First-principles data

* rhombohedral ordered MgSe0.5Te0.5 [No. 166], uniaxial strain ∥ [1-100]: +1%: DFT (r2SCAN) mean strain normal to the load axis -0.220 %
* 2H-WSe2, uniaxial ε_[11-20] = +3%, ε_⊥ = 0: rev-vdW-DF2 energy difference ΔE with respect to the unstrained lattice 10.01 meV atom⁻¹, stress along the uniaxial loading direction (positive for tension) 5.066 GPa
* monoclinic Hg4Mg2Se5S [No. 8]: DFT (r2SCAN) V/N 27.8 Å³/atom
* rhombohedral GaMo2C [No. 160]: DFT (r2SCAN) resistivity–mean free path product in the basal plane 9.052 10⁻¹⁶ Ω m², ρ_0λ along c 21.24 10⁻¹⁶ Ω m²
* orthorhombic TlRb2PO4 [No. 44]: MACE-MPA-0 (machine-learned potential) (remark: without LO-TO splitting) highest optical phonon frequency at Γ 948 1/cm
* Ta4CuAl3 [P3m1]: BLYP electronic DOS in a window of about ±0.2 eV centered on the Fermi energy 0.738 states/eV per atom
* tetragonal AlAu4 [No. 87]: EAM (force field) (remark: doubtful: it relaxed to a cell whose proportions differ from the given one's by over 8%) V/N 17.4 Å³/atom; vs experiment: AlAu4 (P213): volume 16.59 Å³/atom (diffraction)
* orthorhombic PtCo4 [No. 71]: EAM (force field) minimum optical phonon frequency ω_min at the Γ point (imaginary modes negative) 74.97 1/cm
* rhombohedral NaNO3 [No. 155]: PET-MAD-S 1.6 (machine-learned potential) V/N 12.5 Å³/atom; vs experiment: NaNO3 (R-3c): volume 12.69 Å³/atom (diffraction)
* PbSe [P63mc]: HSE12 calculated VBM–CBM gap 0.53 eV; vs experiment: PbSe (Fm-3m): band gap 0.15 eV (12 K, laser emission)
* tetragonal ordered Cd0.5Hg0.5Se [No. 115], external pressure of 8 GPa: r²SCANh calculated direct band gap 0.812 eV
* rhombohedral PbSi7 [No. 146]: DFT-LDA electronic DOS in a window of about ±0.2 eV centered on the Fermi energy 0.168 states/eV per atom
* tetragonal Zn8Hg [No. 139]: DFT-LDA V/N 14.6 Å³/atom
* trigonal LaLi2AgP2 [No. 164]: hybrid DFT (HSE06) calculated VBM–CBM gap 0.81 eV
* tetragonal Ni2YGeAs [No. 107], keeping the YNi2GeP lattice: DFT-LDA calculated VBM–CBM gap 0.00 eV
* tetragonal ZnIr2V [No. 123], -2% equibiaxial strain in (001): PET-OMat-S (machine-learned potential) minimum optical phonon frequency ω_min at the Γ point (imaginary modes negative) 79.13 1/cm
* tetragonal SnHgCuAgS4 [No. 82]: PET-OMat-S (machine-learned potential) elastic stiffness constant C44 25.85 GPa, polycrystalline Poisson's ratio ν (Hill average) 0.352, aggregate compressional wave velocity V_P 3.838 km/s, polycrystalline transverse sound velocity 1.834 km/s, Debye temperature derived from elastic moduli 214.3 K
* trigonal Pd2MnO6 [No. 162]: DFT (PBEsol) (remark: doubtful: it includes the strain energy of another functional's geometry) formation energy -0.86 eV atom⁻¹
* tetragonal Ta3S2 [No. 139]: r²SCAN+rVV10 formation energy -0.79 eV atom⁻¹
* orthorhombic In4IrPdLa2 [No. 38]: r²SCAN+SOC electronic DOS in a window of about ±0.2 eV centered on the Fermi energy 0.625 states/eV per atom
* cubic Cu3Ge [No. 221]: hybrid DFT (HSE06) V/N 12.7 Å³/atom
* trigonal CsGeSbBr6 [No. 149]: DFT (r2SCAN) electron effective mass m* 0.71 m_0
* cubic CuMoZr2 [No. 225]: DFT (r2SCAN) formation energy -0.07 eV atom⁻¹
* trigonal Ga2Ir2YMg [No. 164], -2% equibiaxial strain in (0001): r²SCAN+D3(BJ)-ATM+SOC electronic DOS in a window of about ±0.2 eV centered on the Fermi energy 0.266 states/eV per atom, energy difference ΔE with respect to the unstrained lattice 14.88 meV atom⁻¹, mean in-plane normal stress in the tension-positive convention -7.018 GPa